DFT results

When Mo2S2Sb (space group P2_1/m) is calculated with PET-OMAD-S (machine-learned potential), the average volume per atom is 18.4 Å³ per atom. When it is measured, the volume is 18.68 Å³/atom (diffraction).